Computed values

Compound, Space group, Case, experimental value, Theory, Remark, Calculated band gap Eg [eV]
Pb6S5Se, P-3m1, -, -, HSE06@PBE, -, 0.6
HfTi2CN2(110) slab, I4/mmm, 8.9 Å thin film, -, PBEsol, -, 0.0
GaAlN2, P3m1, "(11-20) surface, 4.7 Å film", -, HSE06@PBE, -, 2.9
Al6As3SbP2(010) slab, Cm, 18.1 Å thin film, -, HSE06@PBE, -, 1.3
Bi3SbTe6, Pm, "2D form, 1-layer slab", -, PBE+D3, -, 0.9
BaPbSr2Sn4O12, P4/mmm, -, -, PBE0@PBE, -, 3.7
TaBi2SbO8, Immm, -, -, r2SCAN, -, 0.6
HgCd4SSe4(11-20) slab, R3m, 8.6 Å thin film, -, PBEsol, -, 1.2
Pb3Se2Te, I4/mmm, "(110) surface, 12.5 Å film", -, PBEsol, -, 0.7
ZrHfSi2O8, I-4, -, -, PBEsol, -, 4.2
In3Al2ScY2N8, Cmm2, -, -, PBE, -, 0.2
WSSe, P-3m1, -, "WSSe (P3m1): optical gap = 1.9 eV (film, 1 layer, 0 K, photoluminescence)", vdW-DF-cx, -, 0.2
ilmenite KSbO3(10-11) slab, -, 18.2 Å thin film, -, PBE0, -, 5.0
AlBN2, Pmc21, -, -, PBE+D3(BJ), -, 4.0
GeSi2N4, P21/m, "(010) surface, 4.5 Å film", -, HSE06@PBE, -, 1.9
Al6Ni5Pd, C2/m, -, -, PBEsol, -, 0.0
corundum-type Ga2O3(0001) slab, -, 6.8 Å thin film, "bulk Ga2O3 (α, corundum, R-3c): band gap = 5.1 eV", HSE06@PBE, -, 4.5
Al4Cd2S7O, R3m, -, -, LDA, -, 0.8
ErTlSeTe, R3m, -, -, HSE06, -, 0.0
matlockite-type BaFCl, P4/nmm, "(100) surface, 11.1 Å film", -, HSE06@PBE, -, 6.2
IrMn3(0001) slab, P6_3/mmc, 8.0 Å thin film, "bulk IrMn3 (L12 (AuCu3 type), Pm-3m): band gap = 0 eV (metallic, no gap)", RPBE, doubtful, 0.0
BiTlS2, R-3m, -, band gap = 0.4 eV, PBE0, -, 1.7
wurtzite GaP, P6_3mc, -, "GaP (wurtzite, P63mc): band gap = 2.13 eV (nanostructure, 4 K)", LDA, -, 1.1
Mo2SSe3, C2/m, "2D form, 1-layer slab", -, PBE0@PBE, -, 2.8
Pd4TeSeS6, P1, -, -, rev-vdW-DF2, doubtful: it relaxed to a cell whose proportions differ from the given one's by over 8%, 0.0
Al2In3As5(100) slab, Imm2, 4.2 Å thin film, -, HSE06@PBE, -, 2.2
Cd3S2Se(11-20) slab, P3m1, 4.3 Å thin film, -, HSE06@PBE, -, 2.9
zincblende ZnO, -, -, band gap = 3.27 eV (zinc blende), PBE0@PBE, -, 3.1
SnZrSrBaO6, P4_2/mmc, -, -, HSEsol, -, 5.2
beta-SrSi2(110) slab, -, 4.7 Å thin film, "bulk SrSi2 (P4332): band gap = 0.04 eV (polycrystal, electrical transport)", r2SCAN, -, 0.0
2H-ZnS, -, -, "band gap = 3.91 eV (2H, 2 K, gap at Gamma)", GLLB-SC, -, 3.8
SnBeAs2, R3m, -, -, HSE06, -, 0.7